Simulation summary

Within r2SCAN+rVV10, C16H19BrO2S in P-1, no. 2 is found to have a mean Bader basin volume (C) of 9.3 Å³, a mean Bader basin volume (H) of 6.9 Å³, a mean Bader basin volume (O) of 16.0 Å³, a mean Bader basin volume (S) of 16.8 Å³ and a mean Bader basin volume (Br) of 36.4 Å³.
Within r2SCAN, ZnGa2Se3S in P1, no. 1 is found to have an elastic constant (C24) of 2.7 GPa, an elastic constant (C25) of 0.2 GPa, an elastic constant (C26) of 1.8 GPa, an elastic constant (C34) of 2.8 GPa, an elastic constant (C35) of -3.2 GPa and an elastic constant (C36) of 0.3 GPa.
Within r2SCAN, NaAg2GaF6 in P2_1/c, no. 14 is found to have an energy above hull of 0.0 meV/atom, a cohesive energy of 3.77 eV/atom and a density of 5.43 g/cm³.
Within r2SCAN, TlCu2TaS4 in Ama2, no. 40 is found to have a volume of 24 Å³/atom. Experimentally, TlCu2TaS4 (Ama2) has a volume of 23.07 Å³/atom (diffraction).
NdPt4Ge12 in Im-3, no. 204 was studied in r2SCAN, where its states at the Fermi level equals 0.53 per eV per atom.
SmAlGe in I4_1md, no. 109 was studied in r2SCAN, where its states at the Fermi level equals 0.051 per eV per atom.
HfTaV4 in F-43m, no. 216 was studied in r2SCAN, where its colour CIELAB (L*) equals 84, its colour CIELAB (a*) equals -4, its colour CIELAB (b*) equals 1 and its colour CIELAB (C*) equals 4.
Within r2SCAN, BiCdO3 in R3, no. 146 is found to have a volume of 14 Å³/atom.
Within r2SCAN, Y3NiSi3 in Imm2, no. 44 is found to have an electrons per atom (filled shells, Y 4d) of 2.1, a band centre from the Fermi level (filled shells, Y 4d) of -2.18 eV, an electrons per atom (filled shells, Ni 3d) of 8.9, a band centre from the Fermi level (filled shells, Ni 3d) of -2.06 eV, an electrons per atom (filled shells, Si 3p) of 3.1 and a band centre from the Fermi level (filled shells, Si 3p) of -2.89 eV.
RhICl2 in C2/m, no. 12 was studied in r2SCAN+rVV10, where its formation energy equals -0.7 eV/atom.
Mn3NiPd4 in Fmmm, no. 69 was studied in r2SCAN (remark: metallic, and in good metals electrons carry most of the heat), where its bulk over shear modulus equals 2.28, its longitudinal sound speed equals 5.01 km/s, its transverse sound speed equals 2.63 km/s, its mean sound speed equals 2.94 km/s, its Debye temperature equals 361 K and its minimum lattice thermal conductivity equals 0.97 W/(m K).
Within r2SCAN+U, BaSr3Mo4O12 in P4/nmm is found to have an electrons per atom (filled shells, Ba 5p) of 5.9, a band centre from the valence band top (filled shells, Ba 5p) of -12.66 eV, an electrons per atom (filled shells, Mo 4d) of 3.8, a band centre from the valence band top (filled shells, Mo 4d) of -4.47 eV, an electrons per atom (filled shells, O 2p) of 5.1 and a band centre from the valence band top (filled shells, O 2p) of -4.47 eV.
Within r2SCAN, ZrZn2In in P4/mmm, no. 123 is found to have a colour CIELAB (L*) of 75, a colour CIELAB (a*) of -5, a colour CIELAB (b*) of -1 and a colour CIELAB (C*) of 5.
SrRhPdGe2 in I-4m2, no. 119 was studied in r2SCAN, where its mean Bader basin volume (Sr) equals 18.0 Å³, its mean Bader basin volume (Rh) equals 20.5 Å³, its mean Bader basin volume (Pd) equals 19.9 Å³ and its mean Bader basin volume (Ge) equals 19.4 Å³.
Within r2SCAN+U shifted to the HSE06 gap, Sr2CoTeO6 in P-1, no. 2 is found to have an onset of direct absorption at 1 per μm of 4.25 eV, a calculated onset above band gap of 1.02 eV, an onset of direct absorption at 10 per μm of 4.81 eV, a direct absorption at 589 nm of 0.00 per μm and an efficiency of an ideal solar cell 0.5 μm thick by direct absorption of 0.2 %.
Zr4Mn3Ir in P2/m, no. 10 was studied in r2SCAN, where its mean Bader basin volume (Zr) equals 16.2 Å³, its mean Bader basin volume (Mn) equals 18.9 Å³ and its mean Bader basin volume (Ir) equals 25.7 Å³.